Simulation summary

Compound & Symmetry & System & measured & Theory & Remark & Work function φ [eV] \\
\hline
(111) fcc Pd surface & - & 13.4 Å film & work function = 5.67 eV ((111) face, from a review of measurements) & PBE & - & 5.27 \\
PbSiAs$_2$ & R3m & free-standing 2D crystal, 3 layers & - & PBE+D3(BJ) & doubtful & 3.58 \\
(100) PtNiGeSi surface & Pmn2$_1$ & 5.2 Å film & - & PBEsol & - & 4.63 \\
(10-10) 211 MAX phase Nb$_2$AlC surface & - & 5.4 Å film & - & r2SCAN & - & 4.35 \\